First-principles data

r2SCAN+U run on NaZnNiF6 (P1) finished: density = 4.05 g/cm3
r2SCAN+rVV10 run on KMnTe₂ (I4̄m2) finished: magnetic moment per atom = 1.0 μB/atom
r2SCAN+rVV10 run on SbSiI7 (P63) finished: E_f = -0.4 eV/atom
DD-r2SCANH run on V2O5 (Cmcm) finished: DD-r2SCANH minimum direct gap minus fundamental gap = 0.12 eV
r2SCAN+U run on KCoIO6 (C2/c) (remark: the magnetic order is undecided) finished: maximum local magnetic moment = 0.93 Bohr magnetons, magnetic polarization J = 0.09 T, E(lowest non-FM order) − E(FM) = 0.0 meV per magnetic atom
r2SCAN run on Rb₃PdF₅ (P4/mbm) finished: V/N = 20 Å^3/atom
PBE run on Rb₂PbO₃ (Cmcm) finished: E_f = -1.2 eV/atom
r2SCAN run on KCuCdS₂ (I4̄m2) finished: magnetic moment per atom = 0.0 μB/atom
r2SCAN run on InU₂Se₆ (Immm) (remark: the magnetic order is undecided) finished: maximum local magnetic moment = 2.02 Bohr magnetons, magnetic polarization J = 0.00 T, Fermi-level spin polarization magnitude = 0.0 %, E(lowest non-FM order) − E(FM) = -1 meV per magnetic atom
r2SCAN run on AgIn₅S₈ (F4̄3m) finished: E_f = -0.7 eV/atom
r2SCAN run on U₃MnSb₅ (P6₃/mcm) finished: V/N = 26 Å^3/atom
r2SCAN run on V₂ClF₃ (R3̄m) finished: V/N = 16 Å^3/atom
r2SCAN+rVV10 run on Na2Be(CO3)2 (P-1) finished: density = 2.45 g/cm3, formation energy ΔEcp relative to the most competing phases = 48 meV atom⁻¹, cohesive energy per atom = 5.46 eV/atom
PBE run on Gd₃Ni₂ (Pnma) finished: E_f = -0.2 eV/atom
PBE0 run on BaZn(CO₃)₂ (R3̄) finished: E_f = -1.9 eV/atom
PBE run on scheelite-type SrMoO₄ (I4₁/a) finished: E_f = -2.6 eV/atom [observed: formation enthalpy -1544 kJ/mol]
r2SCAN run on KCuS₂ (Cmcm), nonmagnetic calculation finished: E_f = -0.7 eV/atom
r2SCAN run on UO3 (Cmmm) finished: V/N = 19 Å^3/atom [observed: UO3 (Pm-3m): volume 18.06 Å³/atom (diffraction)]
r2SCAN+U run on Mn3F8 (C2) finished: density = 3.30 g/cm3, formation energy ΔEcp relative to the most competing phases = 46 meV atom⁻¹
r2SCAN+rVV10 run on KSbSeS (P1) finished: E_f = -0.8 eV/atom
r2SCAN+rVV10 run on L21 Ru₂FeSn finished: density = 10.68 g/cm3, formation energy ΔEcp relative to the most competing phases = -44 meV atom⁻¹, cohesive energy per atom = 5.57 eV/atom, total DOS at the Fermi energy = 0.46 per eV per atom
r2SCAN+D4 run on O (R-3) finished: V/N = 12 Å^3/atom
r2SCAN run on ordered Ta₀.₇₅Nb₀.₂₅ (Fm3̄m) finished: E_f = 0.0 eV/atom
HSE06 run on NaSrSb (P6̄2m) finished: theoretical minimum direct energy gap = 1.58 eV
r2SCAN run on ordered RuGa₀.₅Al₁.₅ (C2) finished: density = 7.09 g/cm3, formation energy ΔEcp relative to the most competing phases = -5 meV atom⁻¹, cohesive energy per atom = 5.06 eV/atom
r2SCANh run on Ca₂YH₇ (I4/mmm) finished: theoretical minimum direct energy gap = 2.46 eV, density = 2.65 g/cm3
r2SCAN+rVV10 run on In(OH)F2 (Cc) finished: theoretical minimum direct energy gap = 3.61 eV
r2SCAN+U+rVV10 run on Cr₂TaO₆ (P4₂/mnm) finished: V/N = 10 Å^3/atom
r2SCAN run on CrNiB (Cmcm) finished: E_f = -0.2 eV/atom
r2SCAN run on Sr₂FeCrO₆ (Fm3̄m) finished: V/N = 11 Å^3/atom
r2SCAN+rVV10 run on CaLu₂Te₄ (P2/c) finished: density = 6.60 g/cm3, cohesive energy per atom = 4.67 eV/atom [observed: CaLu2Te4 (rhombohedral): density 6.42 g/cm³]
PBE run on HoIr₂Si₂ (I4/mmm) finished: bulk modulus B = 180 GPa